Ca3Hf2ZrBi6 (space group C2/m) by PET-OMAD-S (machine-learned potential) → volume 29 Å³/atom
TaMoW6 (space group P4/mmm) by LAK → volume 16 Å³/atom
Nb6IrAl (space group Pm-3) by r2SCAN → volume 17 Å³/atom
Sc4TiN4 (space group I4/m) by r2SCAN → volume 12 Å³/atom
NaLaTe2 (space group R-3m) by PET-OMat-S (machine-learned potential) → volume 35 Å³/atom
MnRh2Al3 (space group P4/mmm) by r2SCAN → volume 13 Å³/atom
spinel CdIn2O4 (space group Fd-3m) by rev-vdW-DF2 → volume 14 Å³/atom; vs experimental value: volume 13.75 Å³/atom (diffraction)
Al2B5N6P (space group R3m), +1.5% biaxial strain in the (0001) plane by PBEsol → volume 8 Å³/atom
AsTeCl (space group P63mc) by r2SCAN+D3(BJ) → volume 27 Å³/atom
hexagonal cadmium telluride, ε_biax = +2% in the (11-20) plane by HSE06 → volume 36 Å³/atom; vs experimental value: unstrained CdTe (F-43m): volume 34.01 Å³/atom (diffraction)
Ca2RhLiN (space group P4/mmm) by SG4 → volume 19 Å³/atom
Ca2Y2AgAuTe6 (space group Amm2) by BEEF-vdW → volume 30 Å³/atom